Calculated properties

Within PET-OMat-S (machine-learned potential), monoclinic Ti$_7$NiSi$_8$ [Pm] (-0.75% equibiaxial strain in (001)) is found to have an average volume per atom of 14 Å³ per atom.

cubic Sr$_2$ZrGeO$_6$ [Fm$\bar{3}$m] was studied in r2SCAN meta-GGA, where its average volume per atom equals 12 Å³ per atom.

As measured, unstrained MgAl2C2 (P-3m1) has a volume of 11.49 Å³/atom (298 K, diffraction). Within PET-OMat-S (machine-learned potential), T2-MgAl$_2$C$_2$ (-2.4% equibiaxial strain in (11$\bar{2}$0)) is found to have an average volume per atom of 11 Å³ per atom.

Na2LiS3 [Amm2] was studied in PET-MAD-S 1.6 (machine-learned potential), where its average volume per atom equals 21 Å³ per atom.

Within MACE-MPA-0 (machine-learned potential), Cd3Al2O6 [R3m] is found to have an average volume per atom of 13 Å³ per atom.

Within GGA-PBEsol, tetragonal AuTlTe$_2$ [I$\bar{4}$m2] (-1.5% equibiaxial strain in (001)) is found to have an average volume per atom of 28 Å³ per atom.

Within PET-OMat-S (machine-learned potential), monoclinic CSi$_2$ [Cm] is found to have an average volume per atom of 13 Å³ per atom.

In experiments on Sn (I41/amd), the volume is 27.05 Å³/atom (diffraction). hexagonal diamond Sn was studied in GGA-PBE, where its average volume per atom equals 37 Å³ per atom.

Within GGA-PBE, In2NSb [P3m1] is found to have an average volume per atom of 25 Å³ per atom.

Within MACE-MPA-0 (machine-learned potential), rhombohedral InScGaAlO$_6$ [R3] (uniaxial [0001] strain of +0.75%) is found to have an average volume per atom of 11 Å³ per atom.

Within revTPSS, tetragonal Rb$_3$NbO$_8$ [I$\bar{4}$2m] is found to have an average volume per atom of 17 Å³ per atom.

Within rev-vdW-DF2, hexagonal WSeTe [P$\bar{6}$m2] (+2% equibiaxial strain in (0001)) is found to have an average volume per atom of 24 Å³ per atom.